{"formula": "ZrZnAg", "sg": "#107", "xc": "AM05", "density of states within about 0.2 eV of the Fermi level [states/eV per atom]": 0.921, "mean Fermi velocity [10⁵ m/s]": 4.218}
{"formula": "YVCu2Te4", "sg": "P2/m", "xc": "PBEsol", "remark": "without LO-TO splitting", "top optical phonon [cm-1]": 206}
{"formula": "Rb2CaClI3", "sg": "#71", "xc": "MS2", "remark": "doubtful", "hole mass (harmonic mean over directions) [m_e]": 1.643}
{"formula": "Cu2CdCl4", "sg": "#111", "xc": "r2SCAN", "density [g/cm³]": 3.865, "mean distance to the nearest neighbour [Å]": 2.346, "lattice constant a [Å]": 5.378, "lattice constant c [Å]": 5.665, "mean distance from the Cd site to its 4 nearest neighbours [Å]": 2.494}
{"formula": "ordered Hg0.375Cd0.625S0.625Se0.375", "sg": "#156", "xc": "HSE06", "calculated band gap [eV]": 0.77}
{"formula": "Rb4Au4Se2TeS", "sg": "Imm2", "xc": "LDA", "remark": "doubtful: it relaxed to a cell whose proportions differ from the given one's by over 8%", "energy of mixing from Rb2Au2SeTe and Rb2Au2SeS in the Amm2 structure [meV/atom]": -0.530}
{"formula": "AlSiP", "sg": "#8", "xc": "evGW0@r2SCAN", "calculated band gap [eV]": 1.67}
{"formula": "ordered Mg0.2Cd0.8Se", "sg": "#160", "case": "ε_biax = +2.4% in the (0001) plane, all other strains zero", "xc": "HSE06", "lowest optical phonon at the zone centre (negative if imaginary) [cm⁻¹]": 27.40}
{"formula": "BeZn4S3Te2", "sg": "R3m", "xc": "r2SCAN", "remark": "without LO-TO splitting", "top optical phonon [cm-1]": 509}
{"formula": "SiBr4", "sg": "#121", "expt.": "SiBr4 (P21/c): volume 33.91 Å³/atom (147 K, diffraction)", "xc": "HSE06+D3", "volume [Å³/atom]": 37.6}
{"formula": "ScRhPt2", "sg": "#123", "case": "-2% [100] uniaxial strain", "xc": "LDA", "density of states within about 0.2 eV of the Fermi level [states/eV per atom]": 0.846, "mean Fermi velocity [10⁵ m/s]": 4.225}
{"formula": "ordered Sn0.4Si0.6", "sg": "#44", "case": "at p = 4.5 GPa", "xc": "HSE06", "volume [Å³/atom]": 24.1}
{"formula": "HfTi4S10", "sg": "C2/m", "case": "+0.8% biaxial strain in the (001) plane", "xc": "PBEsol0", "calculated smallest direct gap [eV]": 1.557}
{"formula": "YTi3B8", "sg": "#191", "xc": "MS-B86bl", "remark": "doubtful: it includes the strain energy of another functional's geometry", "energy of mixing from YB2 and TiB2 in the P6/mmm structure [meV/atom]": 81.70}
{"formula": "Ti3Cu4", "sg": "I4/mmm", "case": "+1% biaxial strain in the (001) plane", "xc": "r2SCAN+D3(BJ)-ATM", "net moment [μB/atom]": 0.06}
{"formula": "CsMg4PAs2", "sg": "#123", "case": "(100) biaxial strain, ε = -1%", "xc": "r2SCAN+SOC", "calculated smallest direct gap [eV]": 1.621}